Calculated properties

- monoclinic CoRb2O3 (C2/m): r2SCAN+U largest atomic magnetic moment 2.84 μ_B, saturation magnetization 0.00 T, E(lowest non-FM order) − E(FM) -86 meV per magnetic atom
- NiCr2S4 (Fd-3m): r²SCAN largest atomic magnetic moment 2.68 μ_B, saturation magnetization 0.40 T, abs(P(EF)) 95 %; vs lab value: NiCr2S4 (C2/m): ordered moment = 1.57 μB (for Cr, 1.8 K, powder neutron diffraction)
- rhombohedral Be7Ni2Ti3 (R-3m): r²SCAN largest atomic magnetic moment 0.87 μ_B, saturation magnetization 0.28 T, abs(P(EF)) 8 %, E(lowest non-FM order) − E(FM) 29 meV per magnetic atom
- CsEuGeS4 (P21): r2SCAN+rVV10 largest atomic magnetic moment 6.34 μ_B, saturation magnetization 0.36 T, abs(P(EF)) 98 %, E(lowest non-FM order) − E(FM) 0.0 meV per magnetic atom
- tetragonal ScGdGe (I4/mmm): r²SCAN largest atomic magnetic moment 7.32 μ_B, saturation magnetization 1.33 T, abs(P(EF)) 62 %, E(lowest non-FM order) − E(FM) 59 meV per magnetic atom; vs lab value: net moment = 2.37 μB/atom (from the magnetisation at 70 kOe)
- CuCdO2 (P21/m): r²SCAN largest atomic magnetic moment 0.52 μ_B, saturation magnetization 0.00 T, E(lowest non-FM order) − E(FM) -101 meV per magnetic atom
- Cu3CoO4 (Pmma): r2SCAN+U largest atomic magnetic moment 2.55 μ_B, saturation magnetization 0.00 T, E(lowest non-FM order) − E(FM) -95.8 meV per magnetic atom
- monoclinic VTiBr6 (C2): r2SCAN+U+rVV10 (remark: the magnetic order is undecided) largest atomic magnetic moment 1.86 μ_B, saturation magnetization 0.16 T, E(lowest non-FM order) − E(FM) 0.0 meV per magnetic atom